triclinic Al<sub>2</sub>TeSe<sub>2</sub> (space group P1) by PET-OMat-S (machine-learned potential) → atomic volume 29 Å³/atom
Co6CuNi5 (space group Immm) by EAM (force field) → atomic volume 11 Å³/atom
orthorhombic POI<sub>3</sub> (space group Pmn2<sub>1</sub>) by HSE06+D3 → atomic volume 41 Å³/atom
Ga2Al6P6BiSb (space group Cm), at 0.5 GPa by PET-OMAD-S (machine-learned potential) → atomic volume 22 Å³/atom
monoclinic C<sub>22</sub>H<sub>16</sub>N<sub>2</sub> (space group P2<sub>1</sub>/c), pressurized to 2 GPa by PET-OMAD-S+D3(BJ) (machine-learned potential) → atomic volume 8 Å³/atom; vs observed: C22H16N2 (P21/c) at ambient pressure: volume 10.29 Å³/atom (120 K, diffraction)
MnPtNiSn (space group F-43m), at 4 GPa by PET-OMat-S (machine-learned potential) → atomic volume 15 Å³/atom
tetragonal Pb<sub>2</sub>ZnSSe<sub>2</sub> (space group I4mm) by DFT (PBEsol) → atomic volume 25 Å³/atom
Rb2Ag2HfTe4 (space group C2/m), -1% biaxial strain in the (001) plane by SOGGA → atomic volume 30 Å³/atom
tetragonal Fe<sub>2</sub>CoPd (space group I4/mmm) by EAM (force field) → atomic volume 12 Å³/atom
orthorhombic ScHfNi<sub>4</sub>Si<sub>2</sub> (space group Amm2) by DFT (r2SCAN) → atomic volume 13 Å³/atom
orthorhombic La<sub>2</sub>AgAuSn<sub>4</sub> (space group Amm2) by DFT (r2SCAN) → atomic volume 26 Å³/atom
half-Heusler TiPtGe (space group F-43m), -1.2% isotropic strain within the (110) plane by MS2 → atomic volume 17 Å³/atom
cubic MgAlBr<sub>6</sub> (space group Fm-3m) by r2SCAN-L → atomic volume 33 Å³/atom
Mn4FePd3 (space group Pmmm) by SevenNet-l3i5 (machine-learned potential) → atomic volume 14 Å³/atom
tetragonal CeAgAuGa<sub>2</sub> (space group P4/nmm) by DFT (PBEsol) → atomic volume 20 Å³/atom
orthorhombic La<sub>3</sub>In<sub>3</sub>Si (space group Imm2) by PET-OMat-S (machine-learned potential) → atomic volume 30 Å³/atom
rhombohedral GeC (space group R-3m) by PET-MAD-S 1.6 (machine-learned potential) → atomic volume 12 Å³/atom
tetragonal SrCaMgAl<sub>7</sub> (space group P-4m2), pressurized to 6 GPa by DFT (r2SCAN) → atomic volume 20 Å³/atom
monoclinic Cu<sub>4</sub>Zn<sub>2</sub>SnGeSe<sub>8</sub> (space group C2), pressurized to 1.5 GPa by hybrid DFT (HSE06) (remark: doubtful: the cell may not be fully relaxed) → atomic volume 22 Å³/atom
orthorhombic Zr<sub>3</sub>Nb<sub>3</sub>Ir<sub>2</sub> (space group Pmm2) by DFT (r2SCAN) → atomic volume 18 Å³/atom
tetragonal Pb<sub>3</sub>Sn<sub>2</sub>Se<sub>5</sub> (space group I4/mmm), -0.5% isotropic strain within the (001) plane by MACE-MPA-0 (machine-learned potential) → atomic volume 29 Å³/atom
monoclinic C<sub>10</sub>H<sub>10</sub>Br<sub>2</sub>N<sub>2</sub>Pd (space group C2/m), -3% isotropic strain within the (100) plane by r2SCAN+rVV10 → atomic volume 12 Å³/atom
Pt8Sn (space group I4/mmm), +1.6% biaxial strain in the (110) plane by DFT (r2SCAN) → atomic volume 16 Å³/atom
cubic ZnN (space group F-43m) by DFT (r2SCAN) → atomic volume 12 Å³/atom